[GGA-PBEsol] Ni3PdGeSi3 (Pm, No. 6), -1.5% isotropic strain within the (100) plane (remark: doubtful): energy relative to the unstrained cell = 5.024 meV/atom
[GGA-PBEsol] CoFe3S2Se2 (Pm, No. 6), uniaxial [100] strain of -2%: density of states within about 0.2 eV of the Fermi level = 0.761 states/eV per atom, energy relative to the unstrained cell = 3.774 meV/atom, uniaxial stress, positive in tension = -4.618 GPa
[MACE-MPA-0 (machine-learned potential)] Al3ScO6 (R3, No. 146) (remark: without LO-TO splitting): highest zone-center phonon frequency = 704 cm⁻¹
[GGA-PBE] ordered Hf0.5Zr0.5N (P-6m2, No. 187), +0.8% isotropic strain within the (0001) plane: density of states within about 0.2 eV of the Fermi level = 0.247 states/eV per atom
[RPBE] fluorite-type cobalt disilicide, -1% isotropic strain within the (001) plane (remark: without LO-TO splitting): highest zone-center phonon frequency = 331 cm⁻¹
[rev-vdW-DF2] ScB2N3 (P63/mcm): formation energy = -1.04 eV per atom
[MACE-MPA-0 (machine-learned potential)] NbBa2ScO6 (Amm2, No. 38): volume = 14.7 Å³ per atom
[DFT-LDA] ordered ScGa0.5Al0.5O3 (R3, No. 146) (remark: doubtful): hole mass (harmonic mean over directions) = 1.937 m_e
[GGA-PBE] V2YCsO6 (P4/mmm, No. 123): density = 5.832 g/cm³, mean distance to the nearest neighbour = 2.088 Å, lattice constant a = 3.959 Å, lattice constant c = 7.623 Å, mean distance from the V site to its 6 nearest neighbours = 1.966 Å
[PET-OMat-S (machine-learned potential)] TiNi4GeO8 (F-43m, No. 216), +2.25% isotropic strain within the (111) plane: energy relative to the unstrained cell = 9.406 meV/atom, mean in-plane stress, positive in tension = 6.352 GPa
[r²SCAN] SnSi2C3 (Cm, No. 8), +1.5% isotropic strain within the (001) plane: mean electron effective mass = 0.32 electron masses
[WC] TiCrCN (R3m, No. 160) (remark: not the ground state): density of states within about 0.2 eV of the Fermi level = 0.741 states/eV per atom, mean Fermi velocity = 2.392 10⁵ m/s, spin polarisation near the Fermi level = 42.47 %, largest spin moment on one atom = 1.536 μB
[AM05] L12 InAg3: mean Fermi velocity = 12.27 10⁵ m/s, shear modulus (Hill average) = 26.88 GPa, Young's modulus (Hill average) = 73.78 GPa, elastic constant C11 = 110.2 GPa, elastic constant C12 = 89.33 GPa, elastic constant C44 = 49.66 GPa [experimental value: InAg3 (alloy, P63/mmc): Young's modulus 82.3 GPa (303 K, nanoindentation)]
[MACE-MPA-0 (machine-learned potential)] BiNbLi2O6 (R3, No. 146), +2.4% isotropic strain within the (0001) plane: volume = 12.9 Å³ per atom
[PW91] PbCdSeTe (Pmm2, No. 25): hole mass (harmonic mean over directions) = 0.561 m_e
[PET-OMat-S (machine-learned potential)] LaB2 (I4/mmm, No. 139), keeping the LaC2 lattice (remark: without LO-TO splitting): highest zone-center phonon frequency = 1168 cm⁻¹
[GGA-PBE] RuCo5 (Amm2), +3% biaxial strain in the (100) plane, other dimensions held: calculated band gap = 0.00 eV
[SevenNet-l3i5 (machine-learned potential)] ordered Zr0.75Ti0.25O2 (Pmm2, No. 25): volume = 11.5 Å³ per atom
[GGA-PBEsol] HfSi2O6 (C222, No. 21), -0.8% isotropic strain within the (100) plane (remark: doubtful): hole mass (harmonic mean over directions) = 2.286 m_e
[GGA-PBEsol] sodium metastannate (Cmcm, No. 63): mean electron effective mass = 0.39 electron masses
[PW91] ordered Sc0.5In0.5N (P3m1, No. 156) (remark: doubtful): hole mass (harmonic mean over directions) = 0.577 m_e
[GGA-PBE] ordered Mg0.5Cd0.5GeO2 (P4mm, No. 99): calculated band gap = 0.59 eV
[DFT-LDA] SrSnHf2O6 (P4/mmm): calculated band gap = 2.97 eV
[HSE] TlScCs2Cl6 (Fm-3m, No. 225), -0.8% isotropic strain within the (001) plane: calculated smallest direct gap = 4.473 eV
[rVV10] ScBN2 (Cm): formation energy = -1.09 eV per atom
[GGA-PBE] SnSi5C6 (P3m1, No. 156), under 4.5 GPa pressure: mean electron effective mass = 0.41 electron masses
[PET-OMat-S (machine-learned potential)] ordered CsAl0.5Ga0.5S2 (C2, No. 5), +2.4% isotropic strain within the (001) plane: volume = 34.0 Å³ per atom
[PBE+D3(BJ)] SrZrC2I2 (Cm), +0.8% biaxial strain in the (001) plane: density of states within about 0.2 eV of the Fermi level = 0.342 states/eV per atom, energy relative to the unstrained cell = 0.718 meV/atom, mean in-plane stress, positive in tension = 0.681 GPa
[GGA-PBE] yttrium trifluoride (Pm-3m, No. 221) (remark: doubtful): hole mass (harmonic mean over directions) = 4.329 m_e
[GGA-PBE] Al3Ga2InN6 (P3m1, No. 156): calculated band gap = 1.27 eV
[GGA-PBEsol] Na2KScF6 (Fm-3m): lattice constant a = 8.855 Å, density = 2.335 g/cm³, mean distance to the nearest neighbour = 2.268 Å
[r²SCAN] tetragonal perovskite VPbO3, +2.25% isotropic strain within the (001) plane (remark: doubtful): mean electron effective mass = 2.87 electron masses